{"formula": "Mn3Co4", "sg": "#166", "xc": "r2SCAN meta-GGA", "V/N [Å3/atom]": 10}
{"formula": "Ag2S3", "sg": "#166", "xc": "DFT-LDA", "V/N [Å3/atom]": 17}
{"formula": "Au5Ti3", "sg": "#123", "xc": "DFT (PBEsol)", "V/N [Å3/atom]": 16}
{"formula": "Sn3Rh7", "sg": "#12", "case": "uniaxial strain ∥ [010]: +3%", "xc": "DFT (PBEsol)", "V/N [Å3/atom]": 15}
{"formula": "TiMgSi2O7", "sg": "#5", "xc": "SCAN+rVV10", "V/N [Å3/atom]": 11}
{"formula": "C10H10At2N2Pd", "sg": "C2/m", "xc": "r2SCAN+rVV10", "V/N [Å3/atom]": 13}
{"formula": "W2Nb2CN", "sg": "P3m1", "xc": "r2SCAN meta-GGA", "V/N [Å3/atom]": 13}
{"formula": "B4NP2As", "sg": "#25", "case": "under 2 GPa", "xc": "rev-vdW-DF2", "V/N [Å3/atom]": 14}
{"formula": "SnAg2MgTe3Se", "sg": "#38", "case": "42% unlike-species pairs, Cm ordering", "xc": "PET-OMat-S (machine-learned potential)", "V/N [Å3/atom]": 33}
{"formula": "TaLi7O6", "sg": "#146", "xc": "DFT-LDA", "V/N [Å3/atom]": 9}
{"formula": "calcium sulfide", "sg": "#194", "lab value": "CaS (Fm-3m): volume 23.03 Å³/atom (diffraction)", "xc": "MACE-MPA-0 (machine-learned potential)", "V/N [Å3/atom]": 29}
{"formula": "C28H24N2O4S4", "sg": "#2", "case": "under 2 GPa", "lab value": "C28H24N2O4S4 (P-1) at ambient pressure: volume 10.78 Å³/atom (296 K, diffraction)", "xc": "rVV10", "remark": "doubtful: the cell isn't fully relaxed", "V/N [Å3/atom]": 9}
{"formula": "Mn6NO", "sg": "#148", "xc": "HSE06 hybrid DFT", "remark": "not the ground state; doubtful", "V/N [Å3/atom]": 9}
{"formula": "Rh4Co6NiRu", "sg": "P-1", "xc": "PET-OMat-S (machine-learned potential)", "V/N [Å3/atom]": 12}
{"formula": "Hg2MgTe3", "sg": "#164", "xc": "r2SCAN meta-GGA", "V/N [Å3/atom]": 28}
{"formula": "CuCsO", "sg": "#139", "lab value": "CuCsO (Ama2): volume 25.60 Å³/atom (diffraction)", "xc": "PET-OMAD-S (machine-learned potential)", "V/N [Å3/atom]": 24}